Calculated properties

Q: What does DFT (LDA) give for MgZrIrAl (F-43m)?
A: The elastic tensor component C$_{44}$ is 105.2 GPa, the ν$_H$ is 0.316, the longitudinal wave velocity of the polycrystalline aggregate is 5.339 km/s, the transverse elastic wave velocity in the polycrystal is 2.772 km/s and the Debye temperature from elastic constants is 366.2 K.

Q: What does SevenNet-l3i5+D3(BJ) (machine-learned potential) give for the zirconium vanadium bromide ZrVBr$_6$ (P$\bar{3}$1m) (at 3 GPa)?
A: The volume per atom is 25.8 A^3/atom.

Task: estimate the DFT-PBEsol result for the gold gallium selenide AuGaSe$_2$ (C2/m).
Answer: volume per atom 23.3 A^3/atom

Q: What does DFT (LDA) give for the gallium antimonide GaSb (R$\bar{3}$m)?
A: The electronic DOS in a window of about ±0.2 eV centered on the Fermi energy is 0.045 states/eV per atom and the energy difference ΔE with respect to the zincblende phase is 81.64 meV atom⁻¹.

Q: What does TM give for Mg$_3$Nb$_2$ intermetallic (R$\bar{3}$m)?
A: The formation energy is 0.20 eV per atom.

Q: What does r²SCAN+SOC give for PdCl4 (I41md)?
A: The electronic DOS in a window of about ±0.4 eV centered on the Fermi energy is 0.704 states/eV per atom.

Task: estimate the PET-MAD-S 1.6+D3(BJ) (machine-learned potential) result for Au$_2$BrI (P$\bar{4}$2$_1$m).
Answer: volume per atom 29.4 A^3/atom

Q: What does DFT (r2SCAN) give for the zinc tin selenide Zn$_2$SnSe$_4$ (I$\bar{4}$)?
A: The hole conductivity effective mass (directional harmonic mean) is 0.314 m_e.

Q: What does DFT (r2SCAN) give for the titanium nickel phosphide TiNiP (P6$_3$/mmc)?
A: The phonon-limited basal-plane resistivity at room temperature is 64.87 μΩ-cm, the phonon-induced electrical resistivity in the c direction at room temperature is 52.82 μΩ-cm, the EPC constant λ is 0.683 and the 300 K electron mean free path is 2.481 nm.

Task: estimate the DFT-PBEsol result for K4Na2AsP (P-6m2).
Answer: elastic tensor component C$_{13}$ 8.75 GPa, elastic tensor component C$_{33}$ 29.89 GPa, elastic tensor component C$_{44}$ 10.09 GPa, ν$_H$ 0.239, longitudinal wave velocity of the polycrystalline aggregate 3.972 km/s and transverse elastic wave velocity in the polycrystal 2.326 km/s

Task: estimate the DFT (r2SCAN) result for MgZrCd intermetallic (P4/nmm).
Answer: formation energy -0.12 eV per atom

Q: What does DFT (r2SCAN) give for BeCd$_3$Se$_2$Te$_2$ (Fmm2)?
A: The formation energy is -0.64 eV per atom.

Task: estimate the SevenNet-0+D3(BJ) (machine-learned potential) result for LuSc$_3$S$_4$F$_4$ (I4mm).
Answer: formation energy -2.91 eV per atom

Q: What does DFT-PBEsol give for In$_3$Ga$_3$Sb$_2$AsP$_3$ (Cm)?
A: The incompressibility is 60 GPa.

Q: What does DFT-PBEsol give for KLi$_2$Bi intermetallic (Pmmn)?
A: The electron effective mass m* is 0.10 m_e.

Task: estimate the DFT (r2SCAN) result for HfTaGaC (P-3m1) (+0.5% biaxial strain in the (11-20) plane).
Answer: electronic DOS in a window of about ±0.2 eV centered on the Fermi energy 0.279 states/eV per atom, strain energy 0.828 meV atom⁻¹ and avg. in-plane stress (+ = tension) 1.804 GPa

Task: estimate the PET-OMat-S (machine-learned potential) result for MgZr$_2$Rh$_3$ intermetallic (P4/mmm).
Answer: volume per atom 17.2 A^3/atom

Q: What does DFT-PBEsol give for BaSr$_2$Pb$_3$Se$_5$S (P1)?
A: The static dielectric constant ε$_0$ is 28.0.

Q: What does DFT-PBEsol give for BiPO$_4$ (Cmcm) (remark: without LO-TO splitting)?
A: The maximum zone-center phonon frequency (no LO-TO splitting) is 1027 cm^-1.
In experiments on BiPO4 (P21/c), the highest zone-centre phonon is 1076 cm⁻¹ (FTIR of powder).

Task: estimate the DFT (r2SCAN) result for SiO$_2$ (Ibam) (-2.4% biaxial strain in the (010) plane).
Answer: strain energy 4.656 meV atom⁻¹ and avg. in-plane stress (+ = tension) -2.491 GPa

Task: estimate the hybrid DFT (HSE06) result for CaCuSn intermetallic (P4/nmm).
Answer: computed bandgap energy 0.00 eV

Q: What does HSE06+D3(BJ) give for ZrTe$_2$S (P2$_1$/m)?
A: The formation energy is -1.08 eV per atom.

Q: What does DFT (LDA) give for In$_3$Al$_2$As$_2$Bi$_3$ (Imm2)?
A: The formation energy is -0.07 eV per atom.

Task: estimate the rVV10 result for Ti$_2$ZrS$_4$Se$_2$ (P3m1) (-0.5% biaxial strain in the (0001) plane).
Answer: lowest zone-centre optic mode frequency (negative when imaginary) 25.00 cm^-1

Task: estimate the r²SCANh result for the potassium calcium zinc telluride K$_2$CaZn$_2$Te$_4$ (C2/m).
Answer: computed bandgap energy 2.21 eV

Task: estimate the hybrid DFT (HSE06) result for the rubidium tantalum arsenide RbTaAs$_2$ (I$\bar{4}$2d) (on the lattice of KTaAs2).
Answer: computed minimum vertical band gap 0.926 eV

Q: What does DFT (r2SCAN) give for the nickel boride NiB (P6$_3$/mmc)?
A: The electronic DOS in a window of about ±0.2 eV centered on the Fermi energy is 0.529 states/eV per atom and the mean carrier speed at the Fermi energy is 4.185 10⁵ m/s.

Task: estimate the HISS result for TaNi$_6$Sn intermetallic (P4/mmm).
Answer: lowest zone-centre optic mode frequency (negative when imaginary) 117.9 cm^-1

Task: estimate the PBEsol+DMFT result for YCoSi (P4/nmm).
Answer: computed bandgap energy 0.00 eV

Q: What does hybrid DFT (HSE06) give for the hafnium niobium titanium nitride Hf$_2$NbTiN$_4$ (Pmm2)?
A: The computed bandgap energy is 0.00 eV.

Q: What does HISS give for the lead tin sulfide Pb$_3$SnS$_4$ (R$\bar{3}$m) (+2.4% biaxial strain in the (0001) plane, other dimensions held)?
A: The computed minimum vertical band gap is 0.859 eV, the strain energy is 12.17 meV atom⁻¹ and the avg. in-plane stress (+ = tension) is 2.993 GPa.

Task: estimate the PBE0+SOC result for GaAlB2Sb4 (Pmm2) (+2% biaxial strain in the (001) plane).
Answer: computed minimum vertical band gap 0.947 eV, strain energy 7.796 meV atom⁻¹ and avg. in-plane stress (+ = tension) 2.625 GPa